Within r2SCAN, Sb substituting for S (next to 3 Cu and 1 Ge) in Cu2GeS3 (space group Imm2) (1 in 15) is found to have a lattice constant a of 3.776 Å, a lattice constant b of 11.24 Å, a lattice constant c of 5.322 Å, a mean distance from the doped site to its 4 nearest neighbours of 2.506 Å and a change in volume per atom of 2.852 %. In the lab, Li4UO5 (I4/m) shows a = 6.736, c = 4.457 Å (298 K, powder neutron diffraction). Li4UO5 (space group I4/m) was studied in HSE06, where its lattice constant a equals 6.680 Å, its lattice constant c equals 4.443 Å, its density equals 5.791 g/cm³, its mean distance to the nearest neighbour equals 2.017 Å and its shortest distance between two atoms equals 1.994 Å. Within r2SCAN, Nb substituting for Ca in fluorite calcium fluoride (12.5% Nb-doped) is found to have a lattice constant a of 5.419 Å, a mean distance from the doped site to its 8 nearest neighbours of 2.317 Å and a change in volume per atom of -1.089 %. Within r2SCAN, monoclinic HgPbBaO₂Br₂ (space group Cm, monoclinic) is found to have a lattice constant a of 12.02 Å, a lattice constant b of 4.154 Å and a lattice constant c of 8.375 Å.